With r²SCAN, we obtain for tetragonal GaSn2Bi (space group I-42d, no. 122) an E_f of 0.0 eV per atom. With r²SCAN+rVV10, we obtain for spinel CdGa2O4 (space group Fd-3m) a magnetic moment per atom of 0.0 μB/atom. With r²SCAN, we obtain for a (10-11)-oriented rhombohedral Y18AgCu5Si6S42 surface (space group R3, no. 146) a surface energy σ of 0.7 J/m^2. With r²SCAN, we obtain for D022 VAl3 a magnetic moment per atom of 0.0 μB/atom. With r²SCANh, we obtain for monoclinic Ag40SnSi7O32 (space group Cm, no. 8) a calculated band gap of 1.5 eV. Calculations on vulcanite CuTe (space group Pmmn) with r²SCAN+rVV10 yield a volume per atom of 23 Å³/atom. In experiments on it, the volume is 22.45 Å³/atom (diffraction). With r²SCAN, we obtain for monoclinic Ba5Sb2O2 (space group Cc, no. 9) a volume per atom of 35 Å³/atom. Calculations on monoclinic SmMoO4Cl (space group C2/m, no. 12) with r²SCAN+rVV10 yield a volume per atom of 18 Å³/atom. Calculations on monoclinic Sc5HfN4 (space group C2/m, no. 12) with r²SCAN yield a crystal elongation from the Wulff construction of 1.02, a flatness of the minimum-surface-energy crystal shape of 1.11, a fraction of the Wulff shape covered by the predominant {hkl} family of 60 %, an average surface energy γ_avg of the Wulff particle of 1.33 J/m^2, a formation energy of a 5 nm nanoparticle of -1.538 eV per atom and a Wadell sphericity of the Wulff polyhedron of 0.82. Calculations on monoclinic Rb2Ti2Se5 (space group C2/m, no. 12) with r²SCAN+rVV10 yield a calculated density of 3.89 g/cm^3, an E_compound − E_competing phases of 100 meV atom⁻¹ and an atomisation energy per atom of 4.09 eV per atom. Calculations on tetragonal Cd4MnTe5 (space group I-4, no. 82) with r²SCAN+rVV10 yield a volume per atom of 34 Å³/atom. Calculations on rhombohedral CdAlSbTe (space group R3m, no. 160) with HSEsol yield an E_f of -0.4 eV per atom.